{"formula": "monoclinic Ca2NiI", "sg": "P21/m, #11", "xc": "DFT (PBEsol)", "volume per atom [A^3/atom]": 27.0}
{"formula": "rhombohedral CdZn6Te7", "sg": "R3m, #160", "xc": "MACE-MPA-0 (machine-learned potential)", "volume per atom [A^3/atom]": 30.8}
{"formula": "tetragonal SiO2", "sg": "I41/amd, #141", "case": "initial symmetry I41/amd", "xc": "BKS (force field)", "volume per atom [A^3/atom]": 20.5, "measured": "SiO2 (P3121): volume 12.56 Å³/atom (diffraction)"}
{"formula": "Ni5Cu", "sg": "P-6m2", "xc": "EAM (force field)", "volume per atom [A^3/atom]": 11.2}
{"formula": "RbK3I4", "sg": "Cmmm", "xc": "WC", "volume per atom [A^3/atom]": 44.8}
{"formula": "tetragonal MnN", "sg": "I4/mmm, #139", "case": "biaxially strained by -1% in the (001) plane", "xc": "DFT (r2SCAN)", "volume per atom [A^3/atom]": 9.0}
{"formula": "Ca2MoO5", "sg": "C2", "xc": "DFT (r2SCAN)", "volume per atom [A^3/atom]": 15.1}
{"formula": "cubic C4H12Br4FeN", "sg": "F-43m, #216", "xc": "rVV10", "volume per atom [A^3/atom]": 14.7}